DFT results

Crystal  Symmetry  Case  experiment  Theory  Result
Sb4Te3  R-3m  Ir substituting for Sb (3-fold site), 1 in 16  -  r²SCAN  substitution energy 0.89 eV
Y5NiAu4  P4/mmm  (101) surface, 6.9 Å film  -  AM05  work function 2.64 eV
LiErNiSn  F-43m, No. 216  -  -  PBEsol  volume 16.8 Å³/atom
Ti₂Pt₃Ni₃  Pmmm, No. 47  -  -  r2SCAN+rVV10  density of states within about 0.4 eV of the Fermi level 0.504 states/eV per atom
V2Ru  Cmcm  (010) surface, 12.6 Å film  -  LDA  density of states within about 0.2 eV of the Fermi level 0.927 states/eV per atom
Ba2N  R-3m  (10-11) surface, 10.1 Å film  -  r²SCAN  density of states within about 0.2 eV of the Fermi level 0.459 states/eV per atom
RbLiSnF6  P312  neutral H interstitial, 27-atom cell  -  LDA  net spin moment of the cell 1 μB; largest spin moment on one atom 0.366 μB
Cs₃CrF₆  Fm-3m, No. 225  -  -  LDA+U  largest spin moment on one atom 2.859 μB
WRu2Ga  P4/mmm  -  -  r2SCAN+SOC  volume 14.1 Å³/atom
Pd2Ag7  P-31m  (0001) surface, 20.8 Å film  -  PBEsol  density of states within about 0.2 eV of the Fermi level 0.321 states/eV per atom
LiO₂Cl  P4₂/ncm, No. 138  isolated sheet, 2-layer  -  rev-vdW-DF2  computed smallest direct gap 2.507 eV
MgB₇  C2/m, No. 12  -  MgB7 (Imma): band gap 1.9 eV (single crystal, UV-vis spectroscopy)  DD-r2SCANH  computed widest gap near the Fermi level 2.293 eV; computed gap between filled and empty levels 2.293 eV